- Sn2O3 (ditin trioxide) (R-3): a fit to the RPA's screening (on r2SCAN's bands) inverse range of the screening 1.25 Å⁻¹
- Al2MgGeN4 (I-42m): a hybrid's calculation of manganese's light (HSE06 ΔSCF on r2SCAN+U's structure, scaled to measurement) energy of Mn²⁺'s emission 2.039 eV
- IrSc3C4 (C2/m), (001) face: r2SCAN surface energy 1.82 J/m2
- HgTl2Cl8 (C2/m): r2SCAN+rVV10 bulk modulus 16 GPa
- Cu2SBr (I-42d), (102) face: r2SCAN+rVV10 work function 5.77 eV
- Au3Nd3Sb4 (I-43d), (110) face: r2SCAN (remark: on (110), nearest to Au and Sb) energy of CH4's fragments side by side in r2SCAN 0.54 eV
- alpha-zirconium sulphate: G0W0 with spin-orbit coupling theoretical band gap 6.67 eV
- Al5La9S21 (P63), (0001) face: r2SCAN surface energy 0.70 J/m2
- calcite-type titanium(III) borate: r2SCAN+rVV10 elongation of the equilibrium shape 1, flatness of the equilibrium shape 1.15, mean surface energy of the equilibrium shape 1.238 J/m², formation energy of a 5 nm particle -2.816 eV per atom, sphericity of the equilibrium shape 0.91
- TcCo2Ga4 (R-3m): r2SCAN (remark: the magnetic order is undecided) largest atomic moment 1.09 μB, magnetisation 0.00 T, size of the spin polarisation at Fermi level 0.00 %, lead of parallel spins over the best other order -5 meV per magnetic atom
- GaSr3P3 (Cmce), (001) face: r2SCAN ionization potential 3.42 eV
- GeSeS (I212121), (112) surface: r2SCAN+rVV10 surface energy 0.53 J/m2
- Al27AgCu8As18Se18 (P-4m2): r2SCANh magnetic moment 0.00 μB/atom
- Au2OsSc8 (C2/m): r2SCANh volume 21.1 Å³/atom
- Heusler MnRu2Si: r2SCAN bulk modulus 258 GPa
- ZnCu2GeSe2S2 (Pmn21): the study of doping limits (r2SCAN, against HSE06's band edges) n-type doping limit below the conduction-band bottom 0.73 eV, p-type doping limit above the valence-band top 0.13 eV, higher doping limit 0.73 eV
- Ti3Sn2O10 (Cmm2), Mo on Ti's site: the study of a defect in HSE06 (with r2SCAN's lattice and size correction) defect's donor level by HSE06, below the conduction-band bottom 0.49 eV, defect's deepest level by HSE06, from the nearer band edge 1.23 eV
- ZnCa4O5 (R-3m): an estimate of Ce³⁺'s light (PBEsol ΔSCF and a learned potential's force constants, scaled to measurement) estimated energy of Ce³⁺'s 5d-4f emission 2.12 eV
- Nb3Ta4 (R-3m): r2SCAN volume 18.0 Å³/atom
- AlZn2CuS4 (I-42m), (110) face: r2SCAN surface energy 0.61 J/m2
- Al2ZnTi (P4/mmm): r2SCAN+rVV10 volume 14.9 Å³/atom
- TaScGe (I4/mmm): r2SCAN shear modulus 48 GPa, Young's modulus 128 GPa
- AgPd8 (I4/mmm), (411) face: r2SCAN surface energy 1.63 J/m2
- Cr8BeMg3F48 (P-1): r2SCAN+U+rVV10 volume 11.5 Å³/atom